Computed values

- Sr2TiTaO6 [P-1]: r2SCAN+U largest atomic magnetic moment 0.64 Bohr magnetons, net magnetization 0.00 T, ferromagnetic stabilization energy relative to the lowest competing magnetic order -15 meV per magnetic atom
- germanium ditelluride [Ibam, orthorhombic]: r2SCAN+rVV10 D_calc 5.25 g/cm^3, signed distance to the hull of all other phases (positive above) 61 meV atom⁻¹, crystal binding energy relative to isolated atoms 3.01 eV/atom, N(EF) 0.13 per eV per atom
- rutile-type magnesium hydride: HSE06 computed Eg 4.8 eV
- AlMgPS [Pca21, orthorhombic]: r2SCAN D_calc 2.19 g/cm^3, signed distance to the hull of all other phases (positive above) 65 meV atom⁻¹, crystal binding energy relative to isolated atoms 4.06 eV/atom
- Rb3AgO2 [Ibam]: HSE06 computed Eg 2.8 eV
- B4S4V5 [P2/m, monoclinic]: PBE ΔHf -0.9 eV/atom
- Cd2Mn3O8 [C2/m, monoclinic]: PBE ΔHf -1.5 eV/atom
- indium sulfide bromide [P21/c, monoclinic]: r2SCAN total magnetic moment per atom 0.0 μB/atom
- orthorhombic lanthanum dititanate [Cmc21, orthorhombic]: r2SCAN atomic volume 13 Å3/atom; vs experiment: La2Ti2O7 (P21): volume = 12.65 Å³/atom (diffraction)
- BaFeGaO4 [P321]: r2SCAN+U D_calc 4.80 g/cm^3, signed distance to the hull of all other phases (positive above) 28 meV atom⁻¹
- orthorhombic dicalcium silicide: PBEsol D_calc 2.25 g/cm^3; vs experiment: density = 2.17 g/cm³ (PbCl2 type)
- ErRbS2 [R-3m, rhombohedral]: r2SCAN+rVV10 atomic volume 26 Å3/atom; vs experiment: volume = 26.67 Å³/atom (293 K, diffraction)
- BaCdSe4Si [Ama2, orthorhombic]: r2SCAN+rVV10 ΔHf -1.2 eV/atom
- Mn2CoNiSb2 [P-4m2]: r2SCAN atomic volume 17 Å3/atom
- CdCsSe3Y [R3m, rhombohedral]: r2SCAN D_calc 5.03 g/cm^3, signed distance to the hull of all other phases (positive above) 26 meV atom⁻¹; vs experiment: CdCsSe3Y (orthorhombic, Cmcm): density = 5.114 g/cm³ (153 K, calculated from X-ray cell)
- FISn [Pnma, orthorhombic]: r2SCAN+rVV10 atomic volume 27 Å3/atom
- LiScCl2 [P63/mmc]: r2SCAN ΔHf -1.7 eV/atom
- AuI2Br [P-1]: r2SCAN+D4 total magnetic moment per atom 0.0 μB/atom
- Na2MnSiSe4 [I-4]: r2SCAN ΔHf -1.0 eV/atom
- CuCr2O4(SO4)2 [P-1]: r2SCAN largest atomic magnetic moment 2.17 Bohr magnetons, net magnetization 0.05 T, ferromagnetic stabilization energy relative to the lowest competing magnetic order -86 meV per magnetic atom
- W2OsB2 [P4/mnc]: r2SCAN D_calc 17.21 g/cm^3, crystal binding energy relative to isolated atoms 7.54 eV/atom, N(EF) 0.28 per eV per atom
- CsFe2KS4 [P2/c, monoclinic]: r2SCAN atomic volume 28 Å3/atom
- ClHMnO [Pmn21, orthorhombic]: a study of an altermagnet's splitting in HSE06 (with r2SCAN+U+rVV10's k-mesh correction) (remark: from a coarse k-mesh) HSE06-calculated average altermagnetic (AM) splitting of opposite-spin bands 0.065 eV
- orthorhombic AlFeO3: r2SCAN+U atomic volume 10 Å3/atom; vs experiment: volume = 9.85 Å³/atom (298 K, diffraction)